Computed values

crystal  space group  system  functional  remark  result  measured
MgHg2Te3  Imm2  magnesium-site beryllium, 1 of 5 replaced  GW (G₀W₀@PBE)  -  computed largest gap near EF 0.606 eV; computed occupied-unoccupied gap 0.606 eV  -
BaFeS2O8  P-3  neutral oxygen vacancy defect (3-fold site), simulation box of 36 atoms  vdW-DF-cx  -  computed largest gap near EF 1.626 eV; computed occupied-unoccupied gap 0.100 eV  -
SnGe5N8  I-4  neutral tin on the germanium site (site 2 of 2), simulation box of 28 atoms  HSE06  -  computed largest gap near EF 2.798 eV; computed occupied-unoccupied gap 2.798 eV  -
In6P5As  Pmm2  indium-site aluminum (site 4 of 4), 1 of 12 replaced  r²SCAN  -  computed largest gap near EF 1.062 eV; computed occupied-unoccupied gap 1.062 eV  -
Ga2Al2B3As7  I-4m2  -  AM05  -  computed largest gap near EF 0.641 eV; computed occupied-unoccupied gap 0.641 eV  -
B3N2As  I-4m2  neutral nitrogen self-interstitial, simulation box of 30 atoms  GFN1-xTB (tight binding)  -  computed largest gap near EF 2.503 eV; computed occupied-unoccupied gap 0.000 eV  -
Cu2SiS3  Cmc2_1  copper-site silver, 1 of 12 replaced  GGA-PBEsol  -  computed largest gap near EF 1.216 eV; computed occupied-unoccupied gap 1.216 eV  undoped Cu2SiS3 (Cc): band gap = 2.56 eV (powder)
GeSi2N4  P2_1/m  silicon-site gallium (site 2 of 2), 12.5% Ga doping  HSE06  -  computed largest gap near EF 3.864 eV; computed occupied-unoccupied gap 0.380 eV; net spin magnetization integrated over the cell 1 μB; largest on-site spin moment 0.461 μB  -
YCuO3  Pnma  -  HSE06  -  computed largest gap near EF 1.646 eV; computed occupied-unoccupied gap 1.646 eV  -
CdHgZn3Te5  P1  neutral tellurium self-interstitial, simulation box of 30 atoms  HSE06  -  computed largest gap near EF 1.179 eV; computed occupied-unoccupied gap 1.179 eV  -
SrAl4O7  C2/c  Se substituting for O (site 4 of 4), 1 in 14  r²SCAN+rVV10  -  computed largest gap near EF 3.760 eV; computed occupied-unoccupied gap 3.760 eV  SrAl4O7 (C2/c): optical gap = 5.11 eV (powder, doped with 15% Dy3+, combustion synthesis, UV absorption)
beta-Al2TiO5  -  titanium-site zirconium, 1 of 6 replaced  HSE06  -  computed largest gap near EF 4.802 eV; computed occupied-unoccupied gap 4.802 eV  -
Cd6S5Se  Pmmm  neutral cadmium vacancy defect (site 3 of 4), simulation box of 24 atoms  r²SCAN  -  computed largest gap near EF 0.532 eV; computed occupied-unoccupied gap 0.000 eV  -
8H-SiC  -  silicon-site tin (site 4 of 4), 12.5% Sn doping  HSE06  -  computed largest gap near EF 1.285 eV; computed occupied-unoccupied gap 1.285 eV  undoped SiC (8H, P63mc): band gap = 2.86 eV (indirect, exciton gap)
TaSe2H  R3m  neutral tantalum vacancy defect, simulation box of 28 atoms  M08-SO  doubtful: the moment doesn't fit the electron count, so bands are partly filled on this k-mesh  computed largest gap near EF 1.074 eV; computed occupied-unoccupied gap 0.000 eV; net spin magnetization integrated over the cell 0.750 μB; largest on-site spin moment 0.503 μB  -
Ba3Hf2O7  I4/mmm  barium-site calcium (9-fold site), 1 of 6 replaced  r²SCAN  -  computed largest gap near EF 4.224 eV; computed occupied-unoccupied gap 4.224 eV  -